Calculated properties

When In4GaAl2As7 in R3m, No. 160 is calculated with DFT (r2SCAN), the calculated largest energy gap near the Fermi level is 0.367 eV and the calculated energy separation between the highest filled and lowest empty states is 0.367 eV. When a neutral arsenic-site vacancy (site 2 of 2) in MnHfAs2O8 in I-4m2, No. 119 (36-atom simulation cell) is calculated with mTASK (remark: not the ground state; doubtful), the calculated largest energy gap near the Fermi level is 1.361 eV and the calculated energy separation between the highest filled and lowest empty states is 0.000 eV. We ran HISS on Hg3Zn3S4Se2 in Pmm2 and found that its calculated largest energy gap near the Fermi level is 1.299 eV and its calculated energy separation between the highest filled and lowest empty states is 1.299 eV. When a boron atom occupying a silicon lattice site (site 6 of 11) in SnSi11 in Pm, No. 6 (1 out of 22) is calculated with TASK, the calculated largest energy gap near the Fermi level is 0.348 eV and the calculated energy separation between the highest filled and lowest empty states is 0.000 eV. We ran DFT (LDA) on HCoO2 in R-3m and found that its calculated largest energy gap near the Fermi level is 0.710 eV and its calculated energy separation between the highest filled and lowest empty states is 0.710 eV. We ran DFT (r2SCAN) on a neutral Be vacancy in BeCdSe2 in P-4m2 (32-atom cell) and found that its calculated largest energy gap near the Fermi level is 2.078 eV and its calculated energy separation between the highest filled and lowest empty states is 0.000 eV. We ran hybrid DFT (HSE06) on a phosphorus atom occupying a sulfur lattice site (next to 3 Ba and 3 Pb) in BaPb2S3 in P-3m1, No. 164 (doped with 8.33% phosphorus) and found that its calculated largest energy gap near the Fermi level is 1.566 eV and its calculated energy separation between the highest filled and lowest empty states is 0.000 eV. Experimentally, undoped Si3N4 (γ, spinel, Fd-3m) has a band gap of 5.05 eV (direct). We ran DSH on a platinum atom occupying a silicon lattice site (6-fold site) in γ-Si3N4 in Fd-3m, No. 227 (doped with 16.7% platinum) and found that its calculated largest energy gap near the Fermi level is 4.369 eV and its calculated energy separation between the highest filled and lowest empty states is 4.369 eV. In the lab, undoped MgSe (zinc blende, F-43m) shows a band gap of 4.05 eV (300 K). We ran DFT (r2SCAN) on an iridium atom occupying a magnesium lattice site in wurtzite MgSe (1 out of 36) and found that its calculated largest energy gap near the Fermi level is 1.340 eV and its calculated energy separation between the highest filled and lowest empty states is 1.340 eV. We ran r2SCAN0 on a sulfur atom occupying an oxygen lattice site (2-fold site) in NaInGe2O6 in C2/c, No. 15 (1 out of 24) (remark: doubtful: the cell isn't fully relaxed) and found that its calculated largest energy gap near the Fermi level is 4.902 eV and its calculated energy separation between the highest filled and lowest empty states is 4.902 eV. When neutral antisite gallium on the indium sublattice (site 1 of 4) in In4Ga2P3As3 in Pm, No. 6 (24-atom simulation cell) is calculated with hybrid DFT (HSE06), the calculated largest energy gap near the Fermi level is 0.907 eV and the calculated energy separation between the highest filled and lowest empty states is 0.907 eV. We ran B1WC on a neutral sulfur interstitial in Hg2Zn2S3Se in Cm, No. 8 (32-atom simulation cell) and found that its calculated largest energy gap near the Fermi level is 1.175 eV and its calculated energy separation between the highest filled and lowest empty states is 1.175 eV. When a neutral oxygen-site vacancy (site 3 of 3) in Hf3ZrO8 in C2/m, No. 12 (36-atom simulation cell) is calculated with hybrid DFT (HSE06), the calculated largest energy gap near the Fermi level is 3.183 eV and the calculated energy separation between the highest filled and lowest empty states is 1.981 eV. Experimentally, undoped NaCuZrS3 (Cmcm) has a band gap of 1.4 eV (powder, diffuse reflectance). When Ag substituting for Cu in NaCuZrS3 in Cmcm (1 in 6) is calculated with DFT (r2SCAN), the calculated largest energy gap near the Fermi level is 0.837 eV and the calculated energy separation between the highest filled and lowest empty states is 0.837 eV. We ran r2SCAN+D3(BJ) on a copper atom occupying a zinc lattice site (site 4 of 5) in Mg3Zn5S5Se3 in Pm, No. 6 (1 out of 10) (remark: doubtful: the moment doesn't fit the electron count, so bands are partly filled on this k-mesh) and found that its calculated largest energy gap near the Fermi level is 1.893 eV and its calculated energy separation between the highest filled and lowest empty states is 0.000 eV. As measured, undoped AgGaS2 (chalcopyrite, I-42d) has a band gap of 2.64 eV. When a cadmium atom occupying a gallium lattice site in chalcopyrite AgGaS2 (1 out of 8) is calculated with DFT (r2SCAN) (remark: doubtful: the moment doesn't fit the electron count, so bands are partly filled on this k-mesh), the calculated largest energy gap near the Fermi level is 1.469 eV and the calculated energy separation between the highest filled and lowest empty states is 0.000 eV. As measured, CuAlS2 (I-42d) has a band gap of 3.49 eV (chalcopyrite, 300 K, direct, electroreflectance). When chalcopyrite CuAlS2 is calculated with vdW-DF-cx, the calculated largest energy gap near the Fermi level is 2.004 eV and the calculated energy separation between the highest filled and lowest empty states is 2.004 eV. When HfSiC2 in P-4m2, No. 115 is calculated with HISS, the calculated largest energy gap near the Fermi level is 0.970 eV and the calculated energy separation between the highest filled and lowest empty states is 0.970 eV. When a tin atom occupying an iodine lattice site (site 2 of 2) in a sheet of LiInI4O12 (1 out of 8) is calculated with DFT (LDA), the calculated largest energy gap near the Fermi level is 2.186 eV and the calculated energy separation between the highest filled and lowest empty states is 0.376 eV. We ran DFT (PBEsol) on a neutral tellurium-site vacancy (site 1 of 6) in Be2HgZn3Te6 in Cm, No. 8 (36-atom simulation cell) and found that its calculated largest energy gap near the Fermi level is 1.169 eV and its calculated energy separation between the highest filled and lowest empty states is 1.169 eV. In the lab, undoped SiO2 (amorphous) shows a band gap of 8.9 eV (approximate). When an iron atom occupying a silicon lattice site in beta-cristobalite SiO2 in I-42d, No. 122 (1 out of 8) is calculated with HLE16 (remark: doubtful), the calculated largest energy gap near the Fermi level is 3.660 eV. When delafossite CuInO2 is calculated with r2SCANh, the calculated largest energy gap near the Fermi level is 1.443 eV and the calculated energy separation between the highest filled and lowest empty states is 1.443 eV. We ran hybrid DFT (HSE06) on NaSc2BiO6 in R3 (remark: doubtful) and found that its calculated largest energy gap near the Fermi level is 3.286 eV. When InAl5As5Sb in Pm, No. 6 is calculated with AK13, the calculated largest energy gap near the Fermi level is 1.971 eV and the calculated energy separation between the highest filled and lowest empty states is 1.971 eV. We ran DD-r2SCANH on CdZn5SSe5 in Cm, No. 8 and found that its calculated largest energy gap near the Fermi level is 2.812 eV and its calculated energy separation between the highest filled and lowest empty states is 2.812 eV. As measured, undoped Ag3PS4 (Pmn21) has a band gap of 2.43 eV (powder, diffuse reflectance). When an aluminum atom occupying a phosphorus lattice site in Ag3PS4 in Pmn21, No. 31 (1 out of 4) is calculated with hybrid DFT (HSE06), the calculated largest energy gap near the Fermi level is 2.127 eV and the calculated energy separation between the highest filled and lowest empty states is 0.000 eV. When Li2NiO3 in C2/m, No. 12 is calculated with RS-DDH, the calculated largest energy gap near the Fermi level is 2.908 eV and the calculated energy separation between the highest filled and lowest empty states is 2.908 eV. When a neutral tellurium-site vacancy (next to 2 Cd and 2 Mg) in Mg2Cd3Se2Te3 in Imm2, No. 44 (30-atom simulation cell) is calculated with DFT (r2SCAN), the calculated largest energy gap near the Fermi level is 1.614 eV and the calculated energy separation between the highest filled and lowest empty states is 1.614 eV. We ran hybrid DFT (HSE06) on a chlorine atom occupying a sulfur lattice site (site 7 of 7) in Mg3Pb5S7Se in Cm, No. 8 (1 out of 21) and found that its calculated largest energy gap near the Fermi level is 0.223 eV and its calculated energy separation between the highest filled and lowest empty states is 0.000 eV. Experimentally, undoped BaO (NaCl structure, Fm-3m) has a band gap of 3.98 eV (2 K, direct, at X). We ran WC on a zirconium atom occupying a barium lattice site in rock-salt BaO in Fm-3m, No. 225 (1 out of 16) and found that its calculated largest energy gap near the Fermi level is 1.834 eV and its calculated energy separation between the highest filled and lowest empty states is 0.000 eV. When a cadmium atom occupying a lithium lattice site in Li2LaAlO4 in I-42m, No. 121 (1 out of 8) is calculated with HSE12, the calculated largest energy gap near the Fermi level is 3.974 eV, the calculated energy separation between the highest filled and lowest empty states is 0.865 eV, the total spin moment per cell is 1 μB and the maximum atom-resolved spin moment is 0.162 μB. In the lab, HCrO2 (phase not stated) shows an optical gap of 3.0 eV (n-type inner layer of passive film on Cr, pH 8.5 buffer, photocurrent spectroscopy). When HCrO2 in Cc, No. 9 is calculated with GW (G0W0@r2SCAN), the calculated largest energy gap near the Fermi level is 4.104 eV and the calculated energy separation between the highest filled and lowest empty states is 4.104 eV.